Computed values

| Formula | Space group | System | Theory | Volume per atom [Å³/atom] | experiment |
|---|---|---|---|---|---|
| pyrite-type SiAs$_{2}$ | Pa-3, cubic | - | PBE+D3 | 18.7 | volume 18.21 Å³/atom (diffraction) |
| willemite-II Si$_{3}$N$_{4}$ | - | P = 12 GPa | GFN1-xTB (tight binding) | 9.9 | Si3N4 (P63/m) at ambient pressure: volume 10.40 Å³/atom (295 K, diffraction) |
| In$_{5}$Sc$_{3}$N$_{8}$ | Cmm2, orthorhombic | - | DFT-PBEsol | 15.0 | - |
| niningerite (MgS) | - | - | MACE-MPA-0 (machine-learned potential) | 17.7 | volume 17.61 Å³/atom (diffraction) |
| Lu$_{2}$TaNbO$_{8}$ | P2, monoclinic | - | DFT-PBEsol | 11.7 | - |
| Zn4SSe2Te | Pm | - | DFT-PBEsol | 22.8 | - |
| Fe$_{2}$CoPtNi$_{8}$ | Amm2, orthorhombic | -1.2% uniaxial deformation along [001] | EAM (force field) | 11.1 | - |
| Ta$_{2}$O$_{5}$ | Pmm2, orthorhombic | - | PET-OMAD-S+D3(BJ) (machine-learned potential) | 12.2 | Ta2O5 (Pmmm): volume 12.73 Å³/atom (diffraction) |
| RuRh | C2, monoclinic | (010)-plane biaxial strain: +1% | DFT-r2SCAN | 13.8 | - |
| cubic perovskite SrNbO$_{3}$ | - | (001)-plane biaxial strain: -2.4% | PET-OMat-S (machine-learned potential) | 13.2 | unstrained SrNbO3 (Pnma): volume 13.07 Å³/atom (diffraction) |
| CdPb$_{3}$Te$_{4}$ | Pm-3m, cubic | (001)-plane biaxial strain: +1.6% | PET-OMAD-S (machine-learned potential) | 32.9 | - |
| YSc$_{3}$AlInN$_{6}$ | Pmm2, orthorhombic | -1.6% uniaxial deformation along [100] | MACE-MPA-0 (machine-learned potential) | 11.7 | - |
| Ge$_{7}$Si$_{5}$ | P3m1, trigonal | (10-10)-plane biaxial strain: +3% | DFT-r2SCAN | 22.6 | - |
| fluorite-type PtAl2 | Fm-3m | - | DFT-r2SCAN | 17.2 | volume 17.20 Å³/atom (diffraction) |
| MgZn$_{5}$O$_{6}$ | R3, rhombohedral | P = 4 GPa | optB88-vdW | 11.9 | - |
| W2MoS3Se3 | Cm | -1.5% biaxial strain in the (001) plane | GFN1-xTB (tight binding) | 17.6 | - |
| Mo$_{6}$TlTe$_{8}$ | R-3, rhombohedral | - | DFT-PBEsol | 24.8 | - |
| Ta$_{2}$NbCN$_{2}$ | Amm2, orthorhombic | - | DFT (LDA) | 11.2 | - |
| In$_{2}$Al$_{3}$BN$_{6}$ | P3m1, trigonal | - | DFT-r2SCAN | 11.3 | - |
| ScTiO$_{3}$ | Pm-3m, cubic | P = 4 GPa | DFT-PBEsol | 10.8 | - |
| Ta3As5 | Pmmm | - | DFT-PBE | 17.3 | - |
| TaCo$_{2}$Ni | Pmm2, orthorhombic | - | PET-OMat-S (machine-learned potential) | 12.5 | - |
| Fe$_{7}$Co$_{5}$Ni$_{2}$ | Cmmm, orthorhombic | - | PET-OMat-S (machine-learned potential) | 11.5 | - |
| CrTaS4 | Cmmm | +1.5% uniaxial strain along [010] | DFT-PBEsol | 18.6 | - |